Compound & Space group & Theory & Calculated band gap [eV] & measured \\
\hline
rhombohedral Sc$_{2}$CoNi$_{3}$ & R-3m & r2SCAN meta-GGA & 0.00 & - \\
tetragonal Ba$_{4}$Pt$_{2}$Au & I-42d & r2SCAN meta-GGA & 0.00 & - \\
tetragonal Sc$_{6}$MgHf & P4/mmm & r2SCAN meta-GGA & 0.00 & - \\
orthorhombic tungsten difluoride dioxide & Pmc2$_{1}$ & r²SCAN+rVV10 & 2.85 & - \\
K3 Nb2 O9 Pu1 & P$\bar{3}$m1, no. 164 & HSE06 hybrid DFT & 2.65 & - \\
monoclinic Sr$_{2}$MgRuO$_{6}$ & C2/m & HSE06 hybrid DFT & 0.44 & - \\
triclinic Ba$_{2}$V$_{3}$F$_{12}$ & P-1 & HSE06 hybrid DFT & 0.56 & - \\
monoclinic NaAgMnCl$_{6}$ & C2 & HSE06 hybrid DFT & 1.55 & - \\
NaLi2CeI6 & R3 & HSE06 hybrid DFT & 4.13 & - \\
orthorhombic ordered Cd$_{0.5}$Zn$_{0.5}$Se & Pmn2$_{1}$ & HSE06 hybrid DFT & 1.85 & Cd0.5Zn0.5Se (alloy, F-43m): band gap = 2.1 eV (experimental value quoted from Adachi's 2009 compilation) \\
triclinic Ag$_{2}$PbF$_{6}$ & P-1 & HSE06 hybrid DFT & 2.34 & - \\
monoclinic Ag$_{2}$IrF$_{7}$ & C2/c & HSE06 hybrid DFT & 2.54 & - \\
Na2LiAcBr6 & R3 & HSE06 hybrid DFT & 5.78 & - \\
C14H14MnN10 & P21/c & HSE06 hybrid DFT & 1.92 & - \\
monoclinic KYbP$_{2}$O$_{7}$·2H$_{2}$O & P2$_{1}$/c & HSE06 hybrid DFT & 4.78 & - \\
hexagonal YPt$_{2}$Al & P6$_{3}$/mmc & r2SCAN meta-GGA & 0.00 & - \\
YOBr & P4/nmm & HSE06 hybrid DFT & 5.64 & - \\
hexagonal Zr$_{3}$Ti$_{2}$Al$_{3}$ & P6$_{3}$/mcm & r2SCAN meta-GGA & 0.00 & - \\
trigonal SiPF & P3m1 & HSE06 hybrid DFT & 3.36 & - \\
orthorhombic ordered Rb$_{1.5}$Li$_{0.5}$S & Ibam & r²SCAN+rVV10 & 2.42 & - \\
rhombohedral NaLi$_{3}$MnN$_{3}$ & R-3 & HSE06 hybrid DFT & 0.00 & - \\
Cs2PuO2Br4 & P21/c & r²SCAN+rVV10 & 1.20 & - \\
orthorhombic LiLu(CN$_{2}$)$_{2}$ & Pbcn & HSE06 hybrid DFT & 4.91 & - \\
monoclinic C$_{14}$H$_{8}$N$_{6}$O$_{2}$ & P2$_{1}$/c & r²SCAN+rVV10 & 1.82 & - \\
Na2MnCr2Se6 & C2/m & r2SCAN meta-GGA & 0.27 & - \\
monoclinic CsAgYBr$_{5}$ & C2/c & HSE06 hybrid DFT & 4.16 & - \\
AcBiPa2O8 & Pmmm & HSE06 hybrid DFT & 3.20 & - \\
tetragonal ordered Cs$_{0.5}$Rb$_{0.5}$SeH & I4/m & HSE06 hybrid DFT & 3.88 & - \\
cubic LaMgIr$_{4}$ & F-43m & r2SCAN meta-GGA & 0.00 & - \\
Cl1 Te2 U1 & Cmcm, no. 63 & r²SCAN+rVV10 & 0.00 & - \\
C24H32CoN10O10 & P-1 & HSE06 hybrid DFT & 3.48 & - \\
C21H28N2O6 & P1 & HSE06 hybrid DFT & 3.44 & - \\